Computed values

compound & symmetry & system & theory & remark & result & experiment \\
\hline
barium tin lead oxide Ba$_2$SnPbO$_6$ & C2/m & - & r2SCAN meta-GGA & - & lowest optical phonon at the zone centre (negative if imaginary) 40.42 cm⁻¹ & - \\
cadmium sulfide & R3m & - & r2SCAN+D4 & - & computed band gap 1.63 eV & CdS (phase not stated): band gap = 2.4 eV (bulk macrocrystals) \\
CaGa$_3$Al$_4$ intermetallic & P4/mmm & - & r2SCAN meta-GGA & - & density 3.808 g/cm³; mean distance to the nearest neighbour 2.660 Å; lattice constant a 4.428 Å; lattice constant c 7.944 Å; mean distance from the Ca site to its 16 nearest neighbours 3.383 Å & - \\
BAl$_2$N$_3$ & Cc & +1% biaxial strain in the (100) plane & HSE06 hybrid DFT & - & computed smallest direct gap 4.545 eV & - \\
monoclinic Cd3PbTeSSe2 & Cm & - & HLE17 & - & mean electron effective mass 0.40 electron masses & - \\
V2Nb2CN3 & Pmm2 & - & PET-OMat-S (machine-learned potential) & - & shear modulus (Hill average) 200.3 GPa; Young's modulus (Hill average) 496.6 GPa; Poisson's ratio (Hill average) 0.240; longitudinal speed of sound in a polycrystal 9.107 km/s; transverse speed of sound in a polycrystal 5.330 km/s; elastic Debye temperature 815.1 K & - \\
FePtNi intermetallic & I4mm & +2.4% biaxial strain in the (110) plane & HSE06 hybrid DFT & doubtful: it relaxed to a cell whose proportions differ from the given one's by over 8% & volume 13.4 Å³ per atom & - \\
β-gallium oxide & C2/m & -2% uniaxial strain along [010] & evGW0@r2SCAN & - & computed band gap 4.79 eV & unstrained Ga2O3 (β, C2/m): band gap = 4.8 eV (298 K) \\
TlInSeCl6 & I-4 & -2.4% uniaxial strain along [001] & GW (G₀W₀@r2SCAN) & - & computed smallest direct gap 4.112 eV & - \\
chromium germanide CrGe$_2$ & P6$_2$22 & - & HSE06 hybrid DFT & - & computed band gap 1.15 eV & - \\
half-Heusler ZrPdSn & - & - & DFT (PBEsol) & - & formation energy -0.84 eV per atom & - \\
rubidium gold iodide Rb$_3$AuI$_2$ & Immm & - & PET-MAD-S 1.6 (machine-learned potential) & - & lowest optical phonon at the zone centre (negative if imaginary) 28.45 cm⁻¹ & - \\
iron niobium fluoride FeNbF$_6$ & Fm$\bar{3}$m & +0.5% biaxial strain in the (001) plane & PET-OMat-S (machine-learned potential) & - & volume 17.2 Å³ per atom & unstrained FeNbF6 (R-3): volume = 14.85 Å³/atom (diffraction) \\
Mg$_2$YNi$_2$ intermetallic & I4/mmm & - & DFT (PBEsol) & - & volume 17.9 Å³ per atom & - \\
δ-Pd$_2$Al$_3$ & P$\bar{3}$m1 & +1% biaxial strain in the (11-20) plane & EAM (force field) & without LO-TO splitting & highest zone-center phonon frequency 310 cm⁻¹ & - \\
WPdCo intermetallic & Cmcm & - & RPA@r2SCAN & - & formation energy 0.02 eV per atom & - \\